First-principles data

## ordered W0.5Mo0.5Te2 (Cm)
PBE+D3(BJ) results
E_form: -0.16 eV atom⁻¹

## As4S4TeSe (Imm2)
r2SCAN+D3(BJ) results
average distance from Se to its 2 nearest neighbors: 2.492 Å

## Mg3Zn2O5 (C2/m), (100) surface, 8.6 Å film
PBEsol results
work function Φ: 5.11 eV

## hcp Sc (P63/mmc)
PBE results
near-Fermi-level density of states (DOS, window half-width ≈ 0.2 eV): 1.907 states/eV per atom
mean magnitude of the group velocity on the Fermi surface: 2.477 10⁵ m/s

## zinc blende CdS(110) surface (F-43m), 6.2 Å slab
PBEsol results
electron affinity: 4.12 eV
experiment: CdS (P63mc): electron affinity 4.8 eV (single crystal, photoemission)

## Ru7Mo (Cmm2), W_Mo center, 1/4 substitution
PBEsol results
substitution energy: -0.02 eV

## Ti4Al2CN (P-3m1), (11-20) surface, 6.1 Å film
PBE results
surface energy: 2.28 J m-2

## P-WCu2S4, sheet, 2 ML
HSE06 results
calculated minimum direct energy gap: 2.580 eV

## Al3Pt2 (P-3m1), O_i[0] center, supercell size: 30 atoms
PBE results
near-Fermi-level density of states (DOS, window half-width ≈ 0.4 eV): 0.207 states/eV per atom

## HfZrGe2O8 (I-4), neutral Ge vacancy (site 1 of 2), 24-atom cell
HSE06@PBE results
calculated largest gap near EF: 3.449 eV
calculated energy gap between occupied and unoccupied states: 2.109 eV
cell spin magnetic moment: 4 μB
maximum atom-resolved spin moment: 0.430 μB

## monoclinic GaAlO3 (C2/m), (001) surface, 16.7 Å film
HSE06@PBE results
ionization potential (IP): 8.01 eV

## Al2AsSb (R3m), (11-20) surface, 6.3 Å film
PBEsol results
ionization potential (IP): 5.11 eV

## In2PSb (P3m1), (11-20) surface, 8.7 Å film
PBE results
remark: doubtful: it includes the strain energy of another functional's geometry
surface energy: 0.27 J m-2

## TiSnSi2O8 (P3m1)
PBEsol results
crystal density: 2.264 g cm⁻³
mean NN distance: 1.655 Å
unit-cell edge length a: 5.669 Å
unit-cell edge length c: 9.242 Å
average distance from Si to its 4 nearest neighbors: 1.620 Å
average distance from Sn to its 4 nearest neighbors: 1.897 Å

## zinc blende ScN (F-43m)
GW (G0W0@PBEsol) results
calculated band-gap energy: 3.44 eV
experiment: ScN (Fm-3m): band gap 0.9 eV

## Al9Nb2Ti (C2/m)
PBE results
near-Fermi-level density of states (DOS, window half-width ≈ 0.4 eV): 0.272 states/eV per atom

## IrRuO4 (Cmmm), P_O center (next to 2 Ir and 1 Ru), biaxial ε∥ = -1.5% on (100) ≡ {110}_tet, doping level 1/16
r²SCAN results
remark: doubtful: it includes the strain energy of another functional's geometry
substitution energy: 3.13 eV

## hexagonal FeGe(10-10) surface, 14.3 Å slab
CHGNet 0.3.0 (machine-learned potential) results
surface energy: 1.01 J m-2

## 4H-SnS2, sheet, 3 ML
PBE+D3 results
electron affinity: 5.35 eV
experiment: SnS2 (P-3m1): electron affinity 4.16 eV (single crystal, 300 K, slight surface contamination, possible band bending, XPS and IPES)

## zinc blende BiTl
r²SCAN results
E_form: 0.16 eV atom⁻¹

## CrF3(10-10) surface (R-3c), 4.3 Å slab
r²SCAN results
ionization potential (IP): 8.06 eV

## Ga4SeS3 (Cm), sheet, 3 layers
r2SCAN+rVV10 results
remark: doubtful
ionization potential (IP): 6.00 eV

## NiPdGe2(010) surface (Pmc21), 17.8 Å slab
r²SCAN results
calculated band-gap energy: 0.00 eV

## Li2O (Fm-3m)
PET-MAD-S 1.6+D3(BJ) (machine-learned potential) results
volume: 7.7 Å³/atom
experiment: volume 8.18 Å³/atom (diffraction)